DFT results

## 3R graphite (carbon), 2 GPa
rev-vdW-DF2 results
volume: 8.3 Å³/atom
experiment: C (R-3m) at ambient pressure: volume = 8.74 Å³/atom (diffraction)

## cubic Ba$_3$GaO (barium gallium oxide) (No. 221)
GGA-PBEsol results
volume: 30.6 Å³/atom

## orthorhombic Pb$_3$Si$_5$ (lead silicide) (No. 25)
HSE06 hybrid DFT results
volume: 26.5 Å³/atom

## cubic Pd$_3$Si (palladium silicide) (No. 221)
DFT-LDA results
volume: 13.6 Å³/atom

## cubic cobalt aluminide (CoAl) (No. 198)
EAM (force field) results
volume: 14.0 Å³/atom

## monoclinic WMoGe$_4$ (tungsten molybdenum germanide) (No. 12)
GAM results
volume: 14.7 Å³/atom

## Pb4SnTe5 (R-3m), -2% biaxial strain in the (0001) plane
GFN1-xTB (tight binding) results
volume: 28.8 Å³/atom

## orthorhombic PbSe$_2$Sn$_3$Te$_2$ (No. 42)
WC results
volume: 30.1 Å³/atom

## tetragonal MgZnSe$_2$ (magnesium zinc selenide) (No. 122)
PET-OMAD-S (machine-learned potential) results
volume: 24.2 Å³/atom

## trigonal InGaSe$_2$ (indium gallium selenide) (No. 156), 1.5 GPa
r2SCAN+D4 results
volume: 25.8 Å³/atom

## tetragonal InGa$_4$P$_5$ (indium gallium phosphide) (No. 119)
r2SCAN meta-GGA results
volume: 21.3 Å³/atom

## Au2AgZn (P4/mmm)
r2SCAN meta-GGA results
volume: 16.5 Å³/atom

## monoclinic CMo$_2$NZr$_2$ (No. 10)
HSE06 hybrid DFT results
volume: 14.0 Å³/atom

## orthorhombic TiCuAl$_4$ intermetallic (No. 65)
GGA-PBEsol results
volume: 17.8 Å³/atom

## trigonal Hf$_3$Se$_5$Te$_3$Ti (No. 156), 2 GPa
DFT-LDA results
volume: 22.8 Å³/atom

## tetragonal ZrZn$_2$Si (zirconium zinc silicide) (No. 123)
r2SCAN meta-GGA results
volume: 15.8 Å³/atom